## Zr2GeTe (R3m, No. 160)
DFT (r2SCAN) results
remark: metallic, and in good metals electrons carry most of the heat
Pugh ratio (K/G): 1.73
longitudinal speed of sound: 5.08 km s⁻¹
speed of sound (transverse waves): 2.90 km s⁻¹
mean sound speed: 3.22 km s⁻¹
Debye temperature (ΘD): 339 K
κ_min: 0.76 W/mK

## Nb2GaB (P6_3/mmc, No. 194)
DFT (r2SCAN) results
mean interband ε″ (800–2500 nm): 28

## Zr5TiIr6 (C2/m)
DFT (r2SCAN) results
elastic constant C46: -0.7 GPa

## melilite-type Sr2CoGe2O7
r2SCAN+U results
highest spin moment in any atom-centred sphere: 2.50 μ_B
avg. spin splitting (VBM − 1 eV to VBM): 0.000 eV
average spin splitting in the lowest 1 eV of unoccupied states: 0.001 eV
energy difference E_non-AM − EAM between the most stable non-altermagnetic and altermagnetic orders: 0.0 meV per magnetic atom
measured: ordered moment 2.81 μB (for Co, 2.5 K, neutron powder diffraction)

## Y6Pd5Pt (Cmmm, No. 65)
DFT (r2SCAN) results
average Y Bader charge: 1.67 e
average Pd Bader charge: -1.60 e
average Pt Bader charge: -2.03 e

## Ba3Zr2S7 (P4_2/mnm, No. 136)
r2SCAN+rVV10 results
modulus of rigidity (G): 24.3 GPa
Young's modulus: 64.9 GPa
Poisson ratio (ν): 0.34
D_calc: 4.26 g/cm³
modulus of hydrostatic compression: 66.4 GPa
elastic anisotropy (universal index): 1.7
measured: Young's modulus 69 GPa (nanoindentation of a single crystal)

## CeOBr (P4/nmm, No. 129)
r2SCAN+rVV10 results
principal EFG component Vzz at the O site: -0.34 ×10²¹ V/m²
O quadrupolar asymmetry parameter ηQ: 0.07
magnitude of the O quadrupole coupling constant: 0.212 MHz
maximum oxygen nuclear quadrupole resonance (NQR) frequency: 0.064 MHz
principal EFG component Vzz at the Br site: -2.32 ×10²¹ V/m²
Br quadrupolar asymmetry parameter ηQ: 0.53

## Sc2ZrNi4Ge2Si2 (Immm, No. 71)
DFT (r2SCAN) results
average volume of scandium atoms by Bader partitioning: 10.3 Å³
average volume of zirconium atoms by Bader partitioning: 14.4 Å³
average volume of nickel atoms by Bader partitioning: 13.6 Å³
average volume of germanium atoms by Bader partitioning: 15.9 Å³
average volume of silicon atoms by Bader partitioning: 19.2 Å³